| Compound | Space group | lab value | Functional | Remark | Formation energy per atom [eV per atom] |
|---|---|---|---|---|---|
| tetragonal Ga4SnAs2Se | I-42m | - | SevenNet-l3i5+D3(BJ) (machine-learned potential) | - | -0.22 |
| monoclinic magnesium tetraphosphide | P2_1/c | - | WC | doubtful: it includes the strain energy of another functional's geometry | -0.33 |
| cubic MgInCu4 | F-43m | - | GGA-PBEsol | - | -0.12 |
| tetragonal LaPtIrGe2 | I-4m2 | - | r²SCAN | - | -0.84 |
| Pb2SnGeP4 | I-4 | - | HSE | - | 0.13 |
| tetragonal Mo2Si | I4/mcm | - | RPA@r²SCAN | - | -0.28 |
| orthorhombic PdNiB2 | Pmn2_1 | - | GGA-PBEsol | - | -0.16 |
| Y2ZnGa3Al4 | P-4m2 | - | r²SCAN+SOC | - | -0.40 |
| rhombohedral Ti2Cu2C | R-3m | - | r²SCAN | - | -0.35 |
| Bi3AsS2Se4 | Cm | - | BEEF-vdW | - | -0.33 |
| rhombohedral Pd2In | R3m | Pd2In (Pnma): formation enthalpy -181.2 kJ/mol (powder, 320 K, liquid-tin solution calorimetry) | PET-OMAD-S (machine-learned potential) | - | -0.25 |
| monoclinic VTi3Si2Ge2 | Pm | - | rMS-RPBEl | doubtful: it includes the strain energy of another functional's geometry | -0.56 |
| tetragonal ordered Ba0.75Ca0.25Se | P4/mmm | - | DFT-LDA | doubtful: it includes the strain energy of another functional's geometry | -2.02 |
| monoclinic CaLaAgSe3 | P2_1/m | - | DFT-LDA | - | -1.56 |
| tetragonal RuPtAl2 | P4/mmm | - | RPA@r²SCAN | - | -0.96 |
| RuNi2Cu | P-6m2 | - | PET-OMat-S (machine-learned potential) | - | 0.11 |
| trigonal NiCu3Mg2 | P-3m1 | - | OFR2 | - | 0.17 |
| tetragonal K5PS | P4/mmm | - | PBEsol+D3(BJ) | - | -0.67 |
| monoclinic PbMgS2 | C2/m | - | DFT-LDA | doubtful: it includes the strain energy of another functional's geometry | -1.04 |
| orthorhombic AuCuAl | Ama2 | - | r²SCAN+SOC | - | -0.31 |
| orthorhombic ordered Mg0.5Zn0.5Se | Pmn2_1 | - | PET-OMAD-S (machine-learned potential) | doubtful: it relaxed to a cell whose proportions differ from the given one's by over 8% | -0.88 |
| cubic Sr2LaNbO6 | Fm-3m | - | r²SCAN+D3(BJ)-ATM | - | -3.18 |
| Al3In5 | Amm2 | - | r²SCAN | - | 0.20 |
| monoclinic AcCuF6 | C2/m | - | SevenNet-0 (machine-learned potential) | - | -2.75 |
| Ti3NbAl4 | Pm | - | PET-OMAD-S (machine-learned potential) | - | -0.35 |
| tetragonal RbNa2SbO4 | I-42m | - | GGA-PBEsol | - | -1.64 |
| W3Te5S | Cm | - | rVV10 | - | -0.11 |
| cubic MoFeCoSi | F-43m | - | r²SCAN | - | -0.11 |
| tetragonal PtAgCu2 | I4/mmm | - | rev-vdW-DF2 | - | -0.05 |
| trigonal Ca2MgS3 | P-3m1 | - | DFT-LDA | - | -2.08 |
| rhombohedral Cs2K2ZnBiP | R3m | - | SevenNet-0 (machine-learned potential) | - | -0.37 |
| HfRuIrAl | F-43m | - | r²SCAN+rVV10 | - | -1.07 |